How well do first-principles methods describe Mn3V2Si3O12 (Ia-3d)?

Volume. Measurements give 10.35 Å³/atom (diffraction). Calculations give 10.39 Å³/atom with r²SCAN+U.